Calculated properties

At the vdW-DF3-opt2 level, FeB-type HfSi (space group Pnma) shows a heat of formation of -0.8 eV per atom. In experiments on it, the formation enthalpy is -142 kJ/mol (298 K).
According to vdW-DF3-opt2, orthorhombic WTe2 has a heat of formation of -0.1 eV per atom. In the lab, it shows a formation enthalpy of -38 kJ/mol, or -0.131 eV/atom (single crystal, 298.15 K, fluorine combustion calorimetry).
At the r²SCAN+rVV10 level, NaLuS2 (space group R-3m) shows a heat of formation of -2.1 eV per atom.
At the r²SCANh level, B2 YMg (space group Pm-3m) shows a heat of formation of -0.1 eV per atom. Experiment gives it a formation enthalpy of -25.3 kJ/mol (by calorimetry).
According to vdW-DF-cx, Rh2O3 (space group R-3c) has a heat of formation of -0.8 eV per atom. In experiments on Rh2O3 (phase not stated), the formation enthalpy is -91.5 kcal/mol, or -0.794 eV/atom (298 K).
At the optB88-vdW level, HgF2 (space group Fm-3m) shows a heat of formation of -1.5 eV per atom. As measured, HgF2 (Fm-3m) has a formation enthalpy of -422.6 kJ/mol (fluorite (C1), 298.15 K).
At the r2SCAN meta-GGA level, spessartine garnet Mn3Al2Si3O12 shows a heat of formation of -2.8 eV per atom. Experiment gives Mn3Al2Si3O12 (Ia-3d) a formation enthalpy of -5695 kJ/mol (polycrystal).
According to LAK, β-MnS (space group F-43m) has a heat of formation of -1.3 eV per atom. Experiment gives it a formation enthalpy of -47.6 kcal/mol (β, sphalerite, 298 K).
According to GGA-PBE, Sc2Co (space group I4/mcm) has a heat of formation of -0.3 eV per atom. Measurements on it find a formation enthalpy of -80.2 kJ/mol (give or take 0.02, by direct synthesis calorimetry).
According to GGA-PBEsol, TlSe-type TlInSe2 has a heat of formation of -0.5 eV per atom.
According to PET-MAD (a learned potential that was trained on r²SCAN), at its own relaxed structure and not DFT's, MoI2 (space group Cmce) has a heat of formation of -0.5 eV per atom. In the lab, it shows a formation enthalpy of -0.363 eV/atom.
According to r²SCAN+D4, C14 ZrAl2 has a heat of formation of -0.6 eV per atom. In experiments on ZrAl2 (P63/mmc), the formation enthalpy is -168.9 kJ/mol (C14 Laves, MgZn2 type (hP12), 298 K, solution calorimetry in liquid Al).